Within DFT (r2SCAN), Nb2B3 in Cmcm is found to have a ρ_a(300 K) of 12 uOhm cm, an electrical resistivity along the b axis at 300 K of 17 uOhm cm and an electrical resistivity along the c axis at 300 K of 9.1 uOhm cm.
Within DFT (r2SCAN), La3NiPt2In3 in P-62m is found to have a ρ_a(300 K) of 110 uOhm cm and an electrical resistivity along the c axis at 300 K of 52 uOhm cm.
WP2 in Cmc21 was studied in PBEsol + SOC, where its ρ_a(300 K) equals 38 uOhm cm, its electrical resistivity along the b axis at 300 K equals 54 uOhm cm and its electrical resistivity along the c axis at 300 K equals 30 uOhm cm.
platinum indium silicide (Pt5InSi) in P4/mmm was studied in DFT (r2SCAN), where its ρ_a(300 K) equals 14 uOhm cm and its electrical resistivity along the c axis at 300 K equals 19 uOhm cm.
MnP-type rhodium monoarsenide was studied in DFT (r2SCAN), where its ρ_a(300 K) equals 96 uOhm cm, its electrical resistivity along the b axis at 300 K equals 50 uOhm cm and its electrical resistivity along the c axis at 300 K equals 41 uOhm cm.
strontium magnesium iridium silicide (SrMgIr2Si) in P4/nmm was studied in PBEsol + SOC, where its ρ_a(300 K) equals 31 uOhm cm and its electrical resistivity along the c axis at 300 K equals 9.9 uOhm cm.
Within DFT (r2SCAN), intermetallic LaPdAg2 in Cmcm is found to have a ρ_a(300 K) of 22 uOhm cm, an electrical resistivity along the b axis at 300 K of 61 uOhm cm and an electrical resistivity along the c axis at 300 K of 19 uOhm cm.
ordered TiGe1.5Si0.5 in C2221 was studied in DFT (r2SCAN), where its ρ_a(300 K) equals 13 uOhm cm, its electrical resistivity along the b axis at 300 K equals 15 uOhm cm and its electrical resistivity along the c axis at 300 K equals 14 uOhm cm.
Sc8As4PS3 in R-3m was studied in DFT (r2SCAN), where its ρ_a(300 K) equals 17 uOhm cm and its electrical resistivity along the c axis at 300 K equals 17 uOhm cm.
intermetallic HoAu3Al7 in R-3c was studied in DFT (r2SCAN), where its ρ_a(300 K) equals 14 uOhm cm and its electrical resistivity along the c axis at 300 K equals 41 uOhm cm.
Within DFT (PBEsol), strontium chromium arsenide (SrCr2As2) in I4/mmm is found to have a ρ_a(300 K) of 31 uOhm cm and an electrical resistivity along the c axis at 300 K of 290 uOhm cm. As measured, it has a resistivity of 48 μΩ cm (in the basal plane, 300 K, four-probe) and a resistivity of 430 μΩ cm (along c, 300 K, two-probe with soldered Sn contacts).
intermetallic Hf2Pd in I4/mmm was studied in PBEsol + SOC, where its ρ_a(300 K) equals 16 uOhm cm and its electrical resistivity along the c axis at 300 K equals 18 uOhm cm.
rhodium diselenide in Pnma was studied in DFT (PBEsol), where its ρ_a(300 K) equals 130 uOhm cm, its electrical resistivity along the b axis at 300 K equals 94 uOhm cm and its electrical resistivity along the c axis at 300 K equals 94 uOhm cm.
Within PBEsol + SOC, scandium zirconium tin carbide (ScZrSnC) in P63mc is found to have a ρ_a(300 K) of 10 uOhm cm and an electrical resistivity along the c axis at 300 K of 170 uOhm cm.
Within PBEsol + SOC, intermetallic Rb2Au3 in Immm is found to have a ρ_a(300 K) of 14 uOhm cm, an electrical resistivity along the b axis at 300 K of 10 uOhm cm and an electrical resistivity along the c axis at 300 K of 63 uOhm cm.
Within DFT (r2SCAN), pentaniobium trisilicide in I4/mcm is found to have a ρ_a(300 K) of 26 uOhm cm and an electrical resistivity along the c axis at 300 K of 24 uOhm cm. When it is measured, the resistivity is 40 μΩ cm.
calcium rhodium germanide (CaRh2Ge2) in I4/mmm was studied in DFT (r2SCAN), where its ρ_a(300 K) equals 17 uOhm cm and its electrical resistivity along the c axis at 300 K equals 8.9 uOhm cm.
hafnium zirconium carbide (Hf2ZrC2) in R-3m was studied in PBEsol + SOC, where its ρ_a(300 K) equals 18 uOhm cm and its electrical resistivity along the c axis at 300 K equals 32 uOhm cm.
Within DFT (r2SCAN), Ti5S4 in I4/m is found to have a ρ_a(300 K) of 120 uOhm cm and an electrical resistivity along the c axis at 300 K of 140 uOhm cm.
palladium phosphide (Pd7P3) in R-3 was studied in DFT (PBEsol), where its ρ_a(300 K) equals 71 uOhm cm and its electrical resistivity along the c axis at 300 K equals 66 uOhm cm.
Within DFT (r2SCAN), HfCuSi2 in P4/nmm is found to have a ρ_a(300 K) of 17 uOhm cm and an electrical resistivity along the c axis at 300 K of 31 uOhm cm.
titanium tin carbide MAX phase in P63/mmc was studied in DFT (r2SCAN), where its ρ_a(300 K) equals 11 uOhm cm and its electrical resistivity along the c axis at 300 K equals 28 uOhm cm.
Within DFT (r2SCAN), terbium ruthenium boride (TbRu3B2) in P6/mmm is found to have a ρ_a(300 K) of 49 uOhm cm and an electrical resistivity along the c axis at 300 K of 25 uOhm cm.
calcium rhodium arsenide (CaRh6As4) in P-6m2 was studied in DFT (r2SCAN), where its ρ_a(300 K) equals 62 uOhm cm and its electrical resistivity along the c axis at 300 K equals 66 uOhm cm.
Within DFT (r2SCAN), TiNiAs in Pnma is found to have a ρ_a(300 K) of 74 uOhm cm, an electrical resistivity along the b axis at 300 K of 140 uOhm cm and an electrical resistivity along the c axis at 300 K of 100 uOhm cm.
rhodium tin boride (Rh6Sn5B2) in P-62m was studied in PBEsol + SOC, where its ρ_a(300 K) equals 21 uOhm cm and its electrical resistivity along the c axis at 300 K equals 20 uOhm cm.
Within DFT (r2SCAN), C40 TaSi2 in P6422 is found to have a ρ_a(300 K) of 37 uOhm cm and an electrical resistivity along the c axis at 300 K of 20 uOhm cm. When TaSi2 (P6422) is measured, the resistivity is 40.1 μΩ cm (CrSi2 type, single crystal, in the basal plane, 298 K) and the resistivity is 20.2 μΩ cm (single crystal, along c, 293 K).
Within DFT (r2SCAN), Zr2NiAsP in P63/mmc is found to have a ρ_a(300 K) of 46 uOhm cm and an electrical resistivity along the c axis at 300 K of 39 uOhm cm.
NbCoSi in Pnma was studied in DFT (r2SCAN), where its ρ_a(300 K) equals 71 uOhm cm, its electrical resistivity along the b axis at 300 K equals 36 uOhm cm and its electrical resistivity along the c axis at 300 K equals 47 uOhm cm.
intermetallic LaMg2Cu9 in P63/mmc was studied in DFT (r2SCAN), where its ρ_a(300 K) equals 31 uOhm cm and its electrical resistivity along the c axis at 300 K equals 16 uOhm cm.
Within DFT (r2SCAN), barium antimonide (Ba2Sb) in I4/mmm is found to have a ρ_a(300 K) of 77 uOhm cm and an electrical resistivity along the c axis at 300 K of 1100 uOhm cm.
intermetallic TiNiIrZn in I-4m2 was studied in DFT (r2SCAN), where its ρ_a(300 K) equals 59 uOhm cm and its electrical resistivity along the c axis at 300 K equals 4.7 uOhm cm.